{"formula": "Cr2O9S", "sg": "Cmmm", "xc": "SevenNet-0 (machine-learned potential)", "remark": "without LO-TO splitting", "highest optical phonon frequency at Γ [1/cm]": 807}
{"formula": "Hg2SeTe", "sg": "R3m", "case": "on the lattice of Cd2SeTe", "xc": "CHGNet 0.3.0 (machine-learned potential)", "remark": "without LO-TO splitting", "highest optical phonon frequency at Γ [1/cm]": 112}
{"formula": "ordered Ta0.4Nb0.6C", "sg": "Immm", "xc": "MACE-MPA-0 (machine-learned potential)", "remark": "without LO-TO splitting", "highest optical phonon frequency at Γ [1/cm]": 620}
{"formula": "Al2Bi3Ga", "sg": "P3m1", "xc": "PET-MAD-S 1.6 (machine-learned potential)", "remark": "without LO-TO splitting", "highest optical phonon frequency at Γ [1/cm]": 302}
{"formula": "w-BN", "sg": "P63mc", "case": "at 2 GPa", "xc": "PBE", "remark": "without LO-TO splitting", "highest optical phonon frequency at Γ [1/cm]": 1118, "expt.": "BN (hexagonal, AA' stacking, P63/mmc) at ambient pressure: highest zone-centre phonon 1366 cm⁻¹ (Raman spectroscopy)"}
{"formula": "Cd3ZnF8", "sg": "Cmmm", "xc": "SevenNet-l3i5 (machine-learned potential)", "remark": "without LO-TO splitting", "highest optical phonon frequency at Γ [1/cm]": 443}
{"formula": "NbHf3O8", "sg": "P2/m", "xc": "PET-OMat-S (machine-learned potential)", "remark": "without LO-TO splitting", "highest optical phonon frequency at Γ [1/cm]": 765}
{"formula": "MnFe", "sg": "P4/mmm", "case": "-1.5% biaxial strain in the (100) plane", "xc": "LDA", "remark": "doubtful; without LO-TO splitting", "highest optical phonon frequency at Γ [1/cm]": 208}